Simulation summary

Within hybrid DFT (HSE06), BaCaMg (I4mm) (-1% biaxial strain in the (110) plane) is found to have a V/N of 42.3 Å³ per atom.

Within DFT-PBEsol, RuRhPtAl3 (Amm2, #38) (+1.5% biaxial strain in the (001) plane) is found to have a V/N of 13.7 Å³ per atom.

Ni5SiAs (P4/mmm, #123) was studied in HSE03, where its V/N equals 11.5 Å³ per atom.

CsRbLi4Cl6 (C2/m, #12) was studied in OFR2, where its V/N equals 22.8 Å³ per atom.

Within SevenNet-l3i5 (machine-learned potential), Ga3Al2Bi3Sb2 (C2, #5) is found to have a V/N of 32.4 Å³ per atom.

InGeTe2 (R-3m, #166) (-1.5% biaxial strain in the (0001) plane) was studied in DFT (r2SCAN), where its V/N equals 27.9 Å³ per atom.

Within hybrid DFT (HSE06), Ti2CrMo3 (R-3m, #166) is found to have a V/N of 15.6 Å³ per atom.

zinc blende gallium nitride (+0.75% uniaxial strain along [111]) was studied in WC, where its V/N equals 11.5 Å³ per atom. In the lab, unstrained GaN (P63mc) shows a volume of 11.52 Å³/atom (diffraction).

Within SCAN+rVV10, γ-triphosphorus pentanitride (Imm2, #44) (-1% uniaxial strain along [100]) is found to have a V/N of 9.1 Å³ per atom. When unstrained P3N5 (Imm2) is measured, the volume is 9.25 Å³/atom (diffraction).

GaAl3N2As2 (Cmm2, #35) was studied in hybrid DFT (HSE06), where its V/N equals 15.8 Å³ per atom.

Within DFT-PBEsol, MnP-type zirconium monotelluride is found to have a V/N of 23.7 Å³ per atom. In experiments on it, the volume is 24.20 Å³/atom (293 K, diffraction).

Within CAM-B3LYP, BaYAgS2Se (Cmcm) is found to have a V/N of 26.4 Å³ per atom.

HfMoSi2C4 (P3m1, #156) was studied in DFT (LDA), where its V/N equals 11.9 Å³ per atom.

RhCu3 (P-6m2, #187) was studied in r2SCAN+SOC, where its V/N equals 12.2 Å³ per atom.

Na2LiTlI4 (Cmmm, #65) (-1% biaxial strain in the (010) plane) was studied in DFT (r2SCAN), where its V/N equals 34.1 Å³ per atom.

Cu5In (P-6m2, #187) was studied in DFT-PBEsol, where its V/N equals 13.3 Å³ per atom.

BaPb2V6O18 (C2, #5) was studied in DFT-PBEsol, where its V/N equals 14.9 Å³ per atom.

Within optB88-vdW, HfZrRu2Sb2 (P-4m2, #115) (-1.2% uniaxial strain along [110]) is found to have a V/N of 21.3 Å³ per atom.

Within MACE-MPA-0 (machine-learned potential), ZrPt3B (Pm-3m, #221) is found to have a V/N of 15.8 Å³ per atom.

Within PET-OMAD-S (machine-learned potential), BeGaAlSe4 (I-4, #82) (-1.6% biaxial strain in the (001) plane) is found to have a V/N of 21.6 Å³ per atom.

Cd3Hg2SeTe4 (R3m, #160) (-2.4% biaxial strain in the (10-10) plane) was studied in HISS, where its V/N equals 32.6 Å³ per atom.

Within HISS, Ta4VN5 (P-6m2, #187) is found to have a V/N of 10.1 Å³ per atom.

FrLiHgS2 (I-4m2, #119) was studied in r2SCAN+D3(BJ), where its V/N equals 26.1 Å³ per atom.

Ni3S (Cmcm) (+1.5% biaxial strain in the (001) plane) was studied in DFT-PBEsol, where its V/N equals 11.2 Å³ per atom.